Calculated properties

Calculations on BaPbMo2O8 (I-4) with DFT-HSE06 yield a theoretical band gap of 4.44 eV. With DFT-PBEsol, we obtain for tetragonal AlTi2NbB (P4/mmm) a formation energy of -0.32 eV per atom. With DFT-r2SCAN, we obtain for Al3Si (Pm-3m) (on the lattice of Al3Ge) an electron-phonon coupling constant λ of 1.148 and an electrons' mean free path at 300 K of 7.300 nm. Calculations on BiGaO3 (Pmc21) with DFT-PBEsol yield a static dielectric constant of 45.1. With PET-OMat-S (machine-learned potential), we obtain for orthorhombic Sn2InPdNi2 (Imma) a transverse speed of sound in a polycrystal of 2.184 km/s and an elastic Debye temperature of 274.7 K. Calculations on cubic Cu4RuTa (F-43m) with DFT-HSE06 yield a formation energy of 0.03 eV per atom. Calculations on tetragonal Al2BaSe4 (I4/m) with DFT-r2SCAN yield a lowest optical phonon at the zone centre (negative if imaginary) of -51.44 cm⁻¹. Calculations on rhombohedral LuLaCdSiO6 (R3) with DFT-HSE06 yield a theoretical band gap of 5.05 eV. Calculations on Ga3AlSbAs3 (Pm) with PET-OMat-S (machine-learned potential) yield a shear modulus (Hill average) of 34.93 GPa, a Young's modulus (Hill average) of 86.34 GPa, a highest zone-centre vibration of the computed cell of 321.2 cm⁻¹, an energy of mixing from Ga3AlAs4 and Ga3AlSb4 in the Pm structure of 12.85 meV/atom, a Poisson's ratio (Hill average) of 0.236 and a Vickers hardness (empirical estimate) of 5.274 GPa. In the lab, Bi0.5Y0.5VO4 (alloy, I41/amd) shows a band gap of 2.7 eV (diffuse reflectance onset). With AM05, we obtain for tetragonal V2BiYO8 (I-4m2) a theoretical band gap of 2.82 eV. With DFT-HSE06, we obtain for trigonal Na2K3RbAs2 (P3m1) a theoretical band gap of 0.68 eV. With DFT-r2SCAN, we obtain for trigonal Zr6CN5 (P-3m1) (fixed Ti6CN5 cell) a mean distance to the nearest neighbour of 2.120 Å and a mean distance from the Zr site to its 6 nearest neighbours of 2.124 Å. Calculations on NiAs-type aluminium arsenide with DFT (LDA) yield a density of states within about 0.2 eV of the Fermi level of 0.210 states/eV per atom and a mean Fermi velocity of 6.417 10⁵ m/s. With DFT-PBEsol, we obtain for monoclinic Ga2InPSb2 (Cm) a density of states within about 0.4 eV of the Fermi level of 0.107 states/eV per atom. Calculations on NbW (Cmmm) with DFT-PBEsol yield an electron-phonon coupling constant λ of 0.273 and an electrons' mean free path at 300 K of 16.27 nm. With DFT-HSE06, we obtain for tetragonal In3TlF4 (I4mm) (remark: doubtful: it includes the strain energy of another functional's geometry) an energy of mixing from TlF and InF in the P4/nmm structure of -6.545 meV/atom.